First-principles data

Formula; Space group; System; Theory; Calculated band-gap energy [eV]; measured
AlIn4P2Sb3; Imm2, #44; biaxial ε∥ = +0.5%, (001) plane; DFT-PBEsol; 0.00; -
CuAl2-type Sn2Fe; -; non-spin-polarized; rSCAN; 0.00; -
CdAlS2Cl; P2/m; at 3 GPa; PBEsol+D3(BJ); 1.44; -
Al2O3; R-3, #148; -; DFT-HSE06; 7.77; Al2O3 (phase not stated): band gap = 8.7 eV (approximate value)
AuIn4Sb5; R3m, #160; -; vdW-DF; 0.00; -
fcc Al; -; -; PBEsol+SOC; 0.00; band gap = 0 eV (a metal, no gap)
CuCoNb6; Pm-3, #200; uniaxial strain ε = +1.6% along [001]; DFT-r2SCAN; 0.00; -
TaMoCuAl5; P4/mmm; -; DFT-PBEsol; 0.00; -
cubic perovskite CaCsBr3; Pm-3m, #221; -; GLLB-SC; 8.10; -
LaYTi2Se6; Fm-3m; -; revPBE; 0.00; -
LiBiO3; R-3; -; HSE06@PBE; 2.45; LiBiO3 (Pccn): band gap = 1.63 eV
Mo2S3Se; P21/m; -; HSE06@PBE; 1.29; Mo2S3Se (alloy, P63/mmc): optical gap = 1.79 eV (1 layer, photoluminescence)